| Compound | Space group | Functional | Atomic volume [Å³ per atom] | measured |
|---|---|---|---|---|
| AlFe₃ | #225 | r2SCANh | 12.4 | - |
| half-Heusler SnPtTi | - | AM05 | 19.4 | volume 19.48 Å³/atom (diffraction) |
| VOCl | #59 | revPBE+D3 | 15.8 | volume 16.44 Å³/atom (diffraction) |
| B20 RuGe | #198 | DFT-PBE | 14.6 | - |
| Ga₃Nd₃Ge₂O₁₀S₃ | #190 | DFT-PBEsol | 15.1 | - |
| ottemannite Sn₂S₃ | - | AM05 | 23.9 | volume 23.34 Å³/atom (diffraction) |
| vacancy-ordered double perovskite Rb₂TeBr₆ | - | AM05 | 37.2 | - |
| NiYSi₃ | #65 | LAK | 16.5 | NiYSi3 (Amm2): volume 16.59 Å³/atom (diffraction) |